First-principles data

GGA-PBE run on ordered Mg0.5Cd0.5Al2O4 [No. 216], -3% (001) biaxial strain finished: ρ_calc = 4.383 g cm⁻³, ⟨dNN⟩ = 1.930 angstrom, shortest Cd–X distance (X in the first shell) = 2.080 angstrom, distance from Cd to its farthest first-shell neighbor = 2.080 angstrom, strain perpendicular to the (001) plane = 3.709 %
DFT-LDA run on Co2Fe2Pd [No. 107] finished: ρ_calc = 9.824 g cm⁻³, ⟨dNN⟩ = 2.412 angstrom, a = 2.706 angstrom, lattice parameter c = 15.51 angstrom, ⟨dNN⟩ (Pd site, 12-fold coordination) = 2.642 angstrom
GGA-PBEsol run on AgCl [No. 186] finished: ρ_calc = 4.670 g cm⁻³, ⟨dNN⟩ = 2.543 angstrom, a = 4.198 angstrom, lattice parameter c = 6.678 angstrom, ⟨dNN⟩ (Cl site, 4-fold coordination) = 2.549 angstrom; vs measured: AgCl (Fm-3m): density = 5.56 g/cm³ (single crystal, 293 K)
GGA-PBE run on Cu2MgO4V [No. 187] finished: ρ_calc = 4.718 g cm⁻³, ⟨dNN⟩ = 1.939 angstrom, a = 3.313 angstrom, lattice parameter c = 9.859 angstrom, ⟨dNN⟩ (V site, 5-fold coordination) = 1.899 angstrom
GGA-PBE run on ordered GaP0.5As0.25Sb0.25 [No. 8] finished: ρ_calc = 4.703 g cm⁻³, ⟨dNN⟩ = 2.435 angstrom, a = 13.48 angstrom, cell length b = 4.062 angstrom, lattice parameter c = 7.037 angstrom, β (conventional cell) = 100.0 deg
GGA-PBEsol run on AuBSi [No. 194] finished: ρ_calc = 9.546 g cm⁻³, ⟨dNN⟩ = 2.268 angstrom, a = 3.454 angstrom, ⟨dNN⟩ (Au site, 12-fold coordination) = 2.814 angstrom
GGA-PBE run on TiAg3 [Pm-3m] finished: ρ_calc = 8.544 g cm⁻³, ⟨dNN⟩ = 2.944 angstrom, a = 4.164 angstrom, ⟨dNN⟩ (Ti site, 12-fold coordination) = 2.944 angstrom
r²SCAN run on Hg3Mg3S5Se [No. 156] finished: ρ_calc = 5.080 g cm⁻³, ⟨dNN⟩ = 2.503 angstrom, a = 4.127 angstrom, lattice parameter c = 20.25 angstrom, ⟨dNN⟩ (Hg site, 4-fold coordination) = 2.574 angstrom
GGA-PBE run on zinc-blende CuCl [F-43m], +0.75% biaxial strain in the (110) plane finished: ρ_calc = 4.092 g cm⁻³, ⟨dNN⟩ = 2.350 angstrom, shortest Cu–X distance (X in the first shell) = 2.350 angstrom, distance from Cu to its farthest first-shell neighbor = 2.359 angstrom, strain perpendicular to the (110) plane = -0.907 %; vs measured: unstrained CuCl (cubic, F-43m): density = 4.14 g/cm³ (298 K)
GGA-PBEsol run on LaNiCoGe2 [I-4m2] finished: ρ_calc = 7.943 g cm⁻³, ⟨dNN⟩ = 2.523 angstrom, a = 4.100 angstrom, lattice parameter c = 9.996 angstrom, ⟨dNN⟩ (Ni site, 4-fold coordination) = 2.356 angstrom
GGA-PBE run on S5SnW [No. 107] finished: ρ_calc = 3.239 g cm⁻³, ⟨dNN⟩ = 2.333 angstrom, a = 6.024 angstrom, lattice parameter c = 13.08 angstrom, ⟨dNN⟩ (S site, 2-fold coordination) = 2.600 angstrom
GGA-PBE run on CGe2Si [No. 160], P = 3 GPa finished: ρ_calc = 4.890 g cm⁻³, ⟨dNN⟩ = 2.060 angstrom, shortest C–X distance (X in the first shell) = 1.840 angstrom, distance from C to its farthest first-shell neighbor = 2.045 angstrom
DFT-LDA run on ordered TiGeSe0.5S0.5 [No. 99] finished: ρ_calc = 6.264 g cm⁻³, ⟨dNN⟩ = 2.567 angstrom, a = 3.496 angstrom, lattice parameter c = 7.634 angstrom, ⟨dNN⟩ (Ti site, 9-fold coordination) = 2.659 angstrom
GGA-PBE run on AlCo [No. 198] finished: ρ_calc = 5.893 g cm⁻³, ⟨dNN⟩ = 2.383 angstrom, a = 4.592 angstrom, ⟨dNN⟩ (Al site, 13-fold coordination) = 2.637 angstrom; vs measured: AlCo (Pm-3m): density = 6.07 g/cm³ (pycnometric)
GGA-PBE run on CsCl-type HgLu finished: ρ_calc = 12.75 g cm⁻³, ⟨dNN⟩ = 3.167 angstrom, a = 3.657 angstrom, ⟨dNN⟩ (Hg site, 8-fold coordination) = 3.167 angstrom; vs measured: a = 3.607 Å (diffraction)
r²SCAN run on AsGa2InSb2 [No. 8] finished: ρ_calc = 5.527 g cm⁻³, ⟨dNN⟩ = 2.569 angstrom, a = 14.35 angstrom, cell length b = 4.319 angstrom, lattice parameter c = 6.126 angstrom, β (conventional cell) = 115.0 deg
GGA-PBEsol run on MgCu4O5 [I-4m2] finished: ρ_calc = 5.311 g cm⁻³, ⟨dNN⟩ = 1.932 angstrom, a = 3.243 angstrom, lattice parameter c = 21.32 angstrom, ⟨dNN⟩ (Cu site, 4-fold coordination) = 1.935 angstrom
GGA-PBE run on zinc-blende InAs [F-43m], +1% biaxial strain in the (001) plane finished: ρ_calc = 5.310 g cm⁻³, ⟨dNN⟩ = 2.681 angstrom, shortest In–X distance (X in the first shell) = 2.681 angstrom, distance from In to its farthest first-shell neighbor = 2.681 angstrom, strain perpendicular to the (001) plane = -1.105 %; vs measured: unstrained InAs (F-43m): density = 5.66 g/cm³ (given as specific gravity)
GGA-PBEsol run on ordered AlAs0.75P0.25 [No. 156] finished: ρ_calc = 3.388 g cm⁻³, ⟨dNN⟩ = 2.423 angstrom, a = 3.972 angstrom, lattice parameter c = 13.05 angstrom, ⟨dNN⟩ (P site, 4-fold coordination) = 2.401 angstrom
GGA-PBEsol run on In2PAs [P3m1] finished: ρ_calc = 5.202 g cm⁻³, ⟨dNN⟩ = 2.572 angstrom, a = 4.221 angstrom, lattice parameter c = 6.939 angstrom, ⟨dNN⟩ (In site, 4-fold coordination) = 2.591 angstrom
GGA-PBEsol run on AgBeN [No. 14] finished: ρ_calc = 6.323 g cm⁻³, ⟨dNN⟩ = 1.829 angstrom, a = 4.832 angstrom, cell length b = 5.196 angstrom, lattice parameter c = 5.538 angstrom, β (conventional cell) = 98.62 deg
GGA-PBEsol run on cubic BaO3Ti [No. 221], -4.5% (001) biaxial strain finished: ρ_calc = 6.507 g cm⁻³, ⟨dNN⟩ = 2.089 angstrom, shortest Ba–X distance (X in the first shell) = 2.687 angstrom, distance from Ba to its farthest first-shell neighbor = 2.803 angstrom, strain perpendicular to the (001) plane = 3.613 %; vs measured: unstrained BaO3Ti (cubic, Pm-3m): density = 6.02 g/cm³
GGA-PBEsol run on K [No. 229] finished: ρ_calc = 0.918 g cm⁻³; vs measured: density = 0.86 g/cm³ (cubic, 293 K)
GGA-PBEsol run on half-Heusler MgCuSb [F-43m], +0.75% biaxial strain in the (001) plane finished: ρ_calc = 5.886 g cm⁻³, ⟨dNN⟩ = 2.678 angstrom, shortest Mg–X distance (X in the first shell) = 2.678 angstrom, distance from Mg to its farthest first-shell neighbor = 2.678 angstrom, strain perpendicular to the (001) plane = -0.625 %
GGA-PBEsol run on Ca2Ni3O8Zr2 [No. 139] finished: ρ_calc = 5.249 g cm⁻³, ⟨dNN⟩ = 2.014 angstrom, a = 3.791 angstrom, lattice parameter c = 24.95 angstrom, ⟨dNN⟩ (Ca site, 4-fold coordination) = 2.176 angstrom
GGA-PBE run on AlBP2 [No. 160] finished: ρ_calc = 2.560 g cm⁻³, ⟨dNN⟩ = 2.089 angstrom, a = 3.536 angstrom, lattice parameter c = 17.92 angstrom, ⟨dNN⟩ (Al site, 4-fold coordination) = 2.301 angstrom
GGA-PBEsol run on GeIn2Lu [No. 123] finished: ρ_calc = 9.180 g cm⁻³, ⟨dNN⟩ = 3.008 angstrom, a = 4.254 angstrom, lattice parameter c = 4.770 angstrom, ⟨dNN⟩ (Ge site, 12-fold coordination) = 3.133 angstrom
GGA-PBE run on AgInSTe [No. 5], chemically ordered, C2 finished: ρ_calc = 5.342 g cm⁻³, ⟨dNN⟩ = 2.634 angstrom, a = 8.827 angstrom, cell length b = 12.17 angstrom, lattice parameter c = 8.854 angstrom, β (conventional cell) = 90.44 deg
GGA-PBEsol run on FeSi-type RuSi [No. 198], +0.75% (001) biaxial strain finished: ρ_calc = 8.261 g cm⁻³, ⟨dNN⟩ = 2.382 angstrom, shortest Ru–X distance (X in the first shell) = 2.382 angstrom, distance from Ru to its farthest first-shell neighbor = 2.884 angstrom, strain perpendicular to the (001) plane = -0.800 %; vs measured: unstrained RuSi (FeSi type, P213): density = 8.25 g/cm³
GGA-PBEsol run on ordered In0.5Al0.5P [No. 115] finished: ρ_calc = 3.718 g cm⁻³, ⟨dNN⟩ = 2.420 angstrom, a = 4.007 angstrom, lattice parameter c = 5.667 angstrom, ⟨dNN⟩ (In site, 4-fold coordination) = 2.528 angstrom
r²SCAN run on O3PbZr [No. 38] finished: ρ_calc = 7.832 g cm⁻³, ⟨dNN⟩ = 2.102 angstrom, a = 4.138 angstrom, cell length b = 5.895 angstrom, lattice parameter c = 6.022 angstrom; vs measured: a = 4.134, b = 5.89, c = 5.897 Å (diffraction, on the paper's own axes); O3PbZr (Pbam): density = 8.3 g/cm³
GGA-PBE run on B2 WMo [Pm-3m], +0.75% biaxial strain in the (001) plane finished: ρ_calc = 14.46 g cm⁻³, ⟨dNN⟩ = 2.753 angstrom, shortest W–X distance (X in the first shell) = 2.753 angstrom, distance from W to its farthest first-shell neighbor = 2.753 angstrom, strain perpendicular to the (001) plane = -0.527 %